Simulation summary

compound, space group, system, measured, functional, remark, result
tetragonal HfNbC2, P4/mmm, -, -, PBE, -, elastic Debye temperature 635.0 K
hexagonal HgTe (mercuric telluride), P63/mmc, -, "HgTe (zincblende, F-43m): Debye temperature 143 K (T → 0 limit, from elastic constants, ultrasonic pulse superposition)", optB88-vdW, -, elastic Debye temperature 108.0 K
monoclinic In2Al2P3As, Pm, -, -, MACE-MPA-0 (machine-learned potential), -, elastic Debye temperature 337.7 K
tetragonal MgSb2O6 (magnesium antimonate), P-421m, -, -, MACE-MPA-0 (machine-learned potential), -, elastic Debye temperature 529.9 K
ZrTa, Cmmm, -, -, PET-OMat-S (machine-learned potential), -, elastic Debye temperature 140.3 K
trigonal Ga3P2As, P3m1, -, -, PBEsol, -, elastic Debye temperature 395.2 K
cubic FeCoMn2, Fm-3m, -, -, PBEsol, -, elastic Debye temperature 528.5 K
cubic CuAl2 (copper dialuminide), Fm-3m, lattice parameters set to PtAl2 values, "unstrained CuAl2 (I4/mcm): Debye temperature 402 K (single crystal, from elastic constants, pulse-echo-overlap elastic constants at 4.2 K)", PBE, -, elastic Debye temperature 435.5 K
orthorhombic Ru3Sb, Pmmn, -, -, PBE, -, elastic Debye temperature 329.1 K
bcc iron, -, -, "Debye temperature 470 K (α, bulk)", PBEsol, -, elastic Debye temperature 520.2 K
cinnabar (mercuric sulfide), P3221, -, "HgS (phase not stated): Debye temperature 152 K (calorimetric, extrapolated to 0 K)", LDA, -, elastic Debye temperature 172.8 K
hexagonal diamond Si, P63/mmc, -, "Si (Fd-3m): Debye temperature 645 K (single crystal, 280 K)", PBE, -, elastic Debye temperature 623.9 K
fcc cobalt, -, -, Debye temperature 410 K (cubic), LDA, -, elastic Debye temperature 541.2 K
monoclinic CSi2N4, P21/m, -, -, PET-OMAD-S (machine-learned potential), -, elastic Debye temperature 986.0 K
monoclinic Ga2AlAs2Sb, Cm, -, -, PET-OMAD-S+D3(BJ) (machine-learned potential), -, elastic Debye temperature 302.7 K
cubic Ni (nickel), Fm-3m, -, "Debye temperature 375 K (fcc, mean value)", r2SCAN, -, elastic Debye temperature 511.1 K
tetragonal NbAs2 (niobium diarsenide), I4/mmm, -, -, r2SCAN, -, elastic Debye temperature 440.6 K
CuAu-ordered Ga2PAs, -, -, -, PBE, -, elastic Debye temperature 371.1 K
monoclinic Hf4PtZn, C2/m, -, -, PBE, -, elastic Debye temperature 249.6 K
L12 Ni3Fe, Pm-3m, -, "Ni3Fe (phase not stated): Debye temperature 400 K (calorimetric, approximate value, specific heat)", PBE, -, elastic Debye temperature 500.4 K
h-ScN, P63/mmc, started as wurtzite, ScN (Fm-3m): Debye temperature 721 K, PBE, -, elastic Debye temperature 614.2 K
trigonal In2GaN3, P3m1, -, -, r2SCAN, -, elastic Debye temperature 429.9 K
KH2PO3Se, Cm, -, -, PBEsol, -, elastic Debye temperature 305.8 K
orthorhombic YAgSTe, Pmm2, -, -, PBEsol, -, elastic Debye temperature 252.3 K
monoclinic Sn2Si4CGe5, Cm, -, -, PET-MAD-S 1.6 (machine-learned potential), -, elastic Debye temperature 363.3 K
monoclinic In4NPAs2, Pm, -, -, PBE, doubtful, elastic Debye temperature 258.6 K
B1 zirconium mononitride, -, -, "Debye temperature 515 K (B1, calorimetric, computed per mole of metal atoms only, low-temperature specific heat), C11 471 GPa (rock salt), C12 88 GPa (295 K, neutron scattering), C44 138 GPa (295 K, neutron scattering)", PBEsol, -, elastic Debye temperature 683.4 K; elastic constant C11 484.6 GPa; elastic constant C12 223.1 GPa; elastic constant C13 104.8 GPa; elastic constant C33 597.0 GPa; elastic constant C44 122.7 GPa
w-boron nitride, -, -, "Debye temperature 1400 K (wurtzite, 300 K)", PBE+D3(BJ), -, elastic Debye temperature 1913 K
trigonal MgCdZnS3, P3m1, -, -, PBEsol, -, elastic Debye temperature 283.7 K
Al5NP3As, Imm2, -, -, PET-OMat-S (machine-learned potential), -, elastic Debye temperature 521.1 K
CuAu-ordered GaInP2, P-4m2, -, -, PBE, -, elastic Debye temperature 345.8 K
trigonal Ga3PAs2, P3m1, -, -, PBE, -, elastic Debye temperature 354.3 K